Calculated properties

According to r²SCAN, fluorite-type CoSi2 in Fm-3m has a lattice constant a of 5.315 Å, a density of 5.092 g/cm³ and a mean distance to the nearest neighbour of 2.301 Å. Experiment gives it a = 5.365 Å (cubic) and a density of 4.95 g/cm³ (cubic). According to HSE, tetragonal YScIn2N4 in P4mm (+1% biaxial strain in the (001) plane) has a lattice constant a of 3.359 Å, a lattice constant c of 9.154 Å, a density of 6.745 g/cm³, a mean distance to the nearest neighbour of 2.240 Å, a shortest distance from Y to its first shell of neighbours of 2.323 Å and a longest distance from Y to its first shell of neighbours of 2.377 Å. At the GGA-PBEsol level, LaRhH6 in R-3m shows a lattice constant a of 4.609 Å, a lattice constant c of 11.51 Å, a density of 5.833 g/cm³ and a mean distance to the nearest neighbour of 1.758 Å. At the GGA-PBEsol level, rhombohedral MgZnO2 in R3m (-1.5% biaxial strain in the (0001) plane) shows a lattice constant a of 3.180 Å, a lattice constant c of 31.85 Å, a density of 4.346 g/cm³, a mean distance to the nearest neighbour of 1.959 Å, a shortest distance from Zn to its first shell of neighbours of 1.961 Å and a longest distance from Zn to its first shell of neighbours of 1.969 Å. At the r²SCAN level, tetragonal Ta2Pd in P4/nmm shows a lattice constant a of 3.294 Å, a lattice constant c of 9.350 Å, a density of 15.33 g/cm³, a mean distance to the nearest neighbour of 2.747 Å and a shortest distance from Pd to another atom of 2.711 Å. At the r²SCAN level, tetragonal yttrium orthoniobate in I41/a shows a lattice constant a of 5.198 Å, a lattice constant c of 10.98 Å, a density of 5.502 g/cm³, a mean distance to the nearest neighbour of 1.951 Å and a mean distance from Y to its 8 nearest neighbours of 2.357 Å. When it is measured, a = 5.16, c = 10.89 Å (fergusonite-(Y), scheelite type) and the density is 5.7 g/cm³ (fergusonite, tetragonal, natural mineral). According to r²SCAN, monoclinic AgIn2NiBiSb in C2 has a lattice constant a of 5.634 Å, a lattice constant b of 9.934 Å, a lattice constant c of 5.427 Å, a density of 9.146 g/cm³, a mean distance to the nearest neighbour of 2.864 Å and a β of the conventional cell of 119.7 °. According to r²SCAN, Mg3ZnO4 in C2/m has a lattice constant a of 9.883 Å, a lattice constant b of 2.983 Å, a lattice constant c of 5.162 Å, a density of 4.483 g/cm³, a mean distance to the nearest neighbour of 2.099 Å and a β of the conventional cell of 100.1 °. According to GGA-PBEsol, tetragonal Fe4Al3Si in P4/mmm has a lattice constant a of 2.805 Å, a lattice constant c of 11.32 Å, a density of 6.196 g/cm³ and a mean distance to the nearest neighbour of 2.420 Å. At the r²SCAN level, rhombohedral Ag2Zn3Al3 in R32 shows a lattice constant a of 7.093 Å, a lattice constant c of 8.692 Å, a density of 6.482 g/cm³ and a mean distance to the nearest neighbour of 2.580 Å. According to r²SCAN, rhombohedral Mg2ScTaO6 in R3 has a lattice constant a of 5.201 Å, a lattice constant c of 14.05 Å, a density of 5.608 g/cm³, a mean distance to the nearest neighbour of 1.993 Å, a shortest distance from Ta to its first shell of neighbours of 1.935 Å and a longest distance from Ta to its first shell of neighbours of 2.065 Å. According to r²SCAN, infinite-layer SrCuO2 has a lattice constant a of 3.906 Å, a lattice constant c of 3.449 Å, a density of 5.780 g/cm³, a mean distance to the nearest neighbour of 2.116 Å, a shortest distance from O to its first shell of neighbours of 1.953 Å and a longest distance from O to its first shell of neighbours of 1.953 Å. Experimentally, it has a = 3.928, c = 3.433 Å. Experimentally, SrCuO2 (Cmcm) has a density of 5.32 g/cm³ (single crystal, X-ray density). According to HSE, Hg2Zn4S5Se in R3m has a lattice constant a of 3.976 Å, a lattice constant c of 58.90 Å, a density of 5.573 g/cm³, a mean distance to the nearest neighbour of 2.385 Å, a shortest distance from Se to its first shell of neighbours of 2.450 Å and a longest distance from Se to its first shell of neighbours of 2.628 Å. At the r²SCAN level, CaO3 in Aea2 shows a lattice constant a of 5.656 Å, a lattice constant b of 6.080 Å, a lattice constant c of 5.607 Å, a density of 3.034 g/cm³, a mean distance to the nearest neighbour of 1.676 Å and a shortest distance from Ca to its first shell of neighbours of 2.365 Å. At the r²SCAN level, trigonal MgCd5Se4Te2 in P3m1 shows a lattice constant a of 4.421 Å, a lattice constant c of 21.65 Å, a density of 5.245 g/cm³ and a mean distance to the nearest neighbour of 2.680 Å. At the HSE06+D3 level, trigonal AlSCl in P3m1 shows a lattice constant a of 3.624 Å, a lattice constant c of 6.315 Å, a density of 2.184 g/cm³, a mean distance to the nearest neighbour of 2.150 Å and a mean distance from S to its 3 nearest neighbours of 2.300 Å. As measured, AlSCl (orthorhombic) has a density of 1.87 g/cm³. At the rVV10 level, monoclinic AsOF in Cc (remark: doubtful) shows a lattice constant a of 4.520 Å, a mean distance to the nearest neighbour of 1.823 Å and a mean distance from As to its 3 nearest neighbours of 1.832 Å. At the HSE level, monoclinic digallium trisulfide shows a lattice constant a of 11.34 Å, a lattice constant b of 6.498 Å, a lattice constant c of 7.075 Å, a density of 3.509 g/cm³, a β of the conventional cell of 121.2 ° and a longest distance from Ga to its first shell of neighbours of 2.338 Å. Measurements on it find a = 11.117, b = 6.404, c = 7.03 Å (powder, X-ray diffraction, on the paper's own axes) and a density of 3.7 g/cm³. According to r²SCAN, cubic MgZrRu4 in F-43m has a lattice constant a of 7.266 Å, a density of 9.001 g/cm³, a mean distance to the nearest neighbour of 2.713 Å, a shortest distance from Mg to its first shell of neighbours of 3.012 Å and a longest distance from Mg to its first shell of neighbours of 3.146 Å. At the HSE06+D3 level, As2Se3 in P-3m1 shows a lattice constant a of 3.736 Å, a lattice constant c of 9.610 Å, a density of 5.527 g/cm³, a mean distance to the nearest neighbour of 2.632 Å, a shortest distance from Se to its first shell of neighbours of 2.596 Å and a longest distance from Se to its first shell of neighbours of 2.773 Å. Measurements on As2Se3 (amorphous) find a density of 4.62 g/cm³ (bulk glass). At the r²SCAN level, HfIr5Al4 in P4/mmm shows a lattice constant a of 2.974 Å, a lattice constant c of 16.01 Å, a density of 14.63 g/cm³ and a mean distance to the nearest neighbour of 2.607 Å. According to GGA-PBEsol, rhombohedral RhMg in R-3m has a lattice constant a of 4.359 Å, a lattice constant c of 5.344 Å, a density of 7.206 g/cm³, a mean distance to the nearest neighbour of 2.670 Å and a mean distance from Mg to its 8 nearest neighbours of 2.670 Å. According to r²SCAN, L12 VPd3 (+1.6% biaxial strain in the (111) plane) (remark: not the ground state) has a lattice constant a of 3.907 Å, a density of 10.31 g/cm³, a mean distance to the nearest neighbour of 2.740 Å, a shortest distance from Pd to its first shell of neighbours of 2.740 Å, a longest distance from Pd to its first shell of neighbours of 2.785 Å and a strain normal to the (111) plane of -0.880 %. At the HSE level, monoclinic In2AlPSb2 in Cm (at 4 GPa) shows a lattice constant a of 14.14 Å, a lattice constant b of 4.296 Å, a lattice constant c of 6.063 Å, a density of 5.280 g/cm³, a mean distance to the nearest neighbour of 2.489 Å and a shortest distance from Sb to its first shell of neighbours of 2.614 Å.